{"formula": "GaAl2As3", "sg": "P3m1", "case": "+1.6% biaxial strain in the (11-20) plane", "xc": "DFT-HSE06", "theoretical band gap [eV]": 1.73}
{"formula": "Al2GaB6", "sg": "R-3m", "xc": "DFT-PBEsol", "volume [Å³ per atom]": 8.8}
{"formula": "DyTi2Co2", "sg": "#139", "case": "+1.5% [100] uniaxial strain", "xc": "LDA+U", "density of states within about 0.2 eV of the Fermi level [states/eV per atom]": 0.845, "spin polarisation near the Fermi level [%]": -6.74, "largest spin moment on one atom [μB]": 5.000}
{"formula": "NbRh2Al", "sg": "#123", "xc": "DFT-r2SCAN", "density [g/cm³]": 9.364, "mean distance to the nearest neighbour [Å]": 2.625, "lattice constant a [Å]": 2.884, "lattice constant c [Å]": 6.946, "mean distance from the Nb site to its 12 nearest neighbours [Å]": 2.824}
{"formula": "Mg5SeTe4", "sg": "#119", "xc": "DFT-PBEsol", "lowest optical phonon at the zone centre (negative if imaginary) [cm⁻¹]": 37.23, "mean electronic relative permittivity": 5.497, "long-wavelength refractive index (mean over directions)": 2.345, "birefringence (extraordinary less ordinary index)": 0.004}
{"formula": "Hf2ZrS3Se3", "sg": "P3m1", "case": "at 2 GPa", "xc": "HSE06+D3", "lowest optical phonon at the zone centre (negative if imaginary) [cm⁻¹]": 20.87}
{"formula": "Co2FeAl", "sg": "Fm-3m", "case": "+1.5% uniaxial strain along [111], other dimensions held", "xc": "optB88-vdW", "net magnetic moment [μB per atom]": 1.24, "lab value": "unstrained Co2FeAl (Fm-3m): saturation moment per atom 1.32 μB (low temperature compared to Tc, SQUID magnetometry)"}
{"formula": "MoAu4", "sg": "#166", "xc": "AM05", "density of states within about 0.2 eV of the Fermi level [states/eV per atom]": 0.580}
{"formula": "Cd2Ag3", "sg": "#71", "case": "-4.5% [001] uniaxial strain", "xc": "PET-OMat-S (machine-learned potential)", "energy relative to the unstrained cell [meV/atom]": 7.674, "uniaxial stress, positive in tension [GPa]": -3.234}
{"formula": "ScCo3B2", "sg": "#191", "case": "+2% [11-20] uniaxial strain", "xc": "PBEsol+DMFT", "largest lasting moment of a d shell in the paramagnet [μB]": 0.143, "largest instantaneous moment of a d shell [μB]": 1.411, "mass enhancement of the quasiparticles": 1.307}
{"formula": "2H-AgAlO2", "case": "+2% (0001) biaxial strain", "xc": "PET-OMAD-S (machine-learned potential)", "volume [Å³ per atom]": 11.3, "lab value": "unstrained AgAlO2 (P63/mmc): volume 11.09 Å³/atom (diffraction)"}
{"formula": "CoZn3Te4", "sg": "P-42m", "xc": "PET-OMat-S (machine-learned potential)", "bulk modulus [GPa]": 45}
{"formula": "Cs3K3Br2ClI3", "sg": "Cm", "xc": "DFT-r2SCAN", "static dielectric constant": 5.3}
{"formula": "HfMg5", "sg": "#65", "xc": "vdW-DF3-opt2", "formation energy [eV per atom]": 0.11}
{"formula": "In2Si2O7", "sg": "#12", "case": "+2% [001] uniaxial strain", "xc": "vdW-DF-cx", "remark": "without LO-TO splitting", "highest zone-center phonon frequency [cm⁻¹]": 1075, "lab value": "unstrained In2Si2O7 (C2/m): highest zone-centre phonon 1175 cm⁻¹ (infrared spectroscopy)"}
{"formula": "Ga2AlBSb4", "sg": "P3m1", "case": "-1% biaxial strain in the (0001) plane", "xc": "OFR2", "volume [Å³ per atom]": 25.5}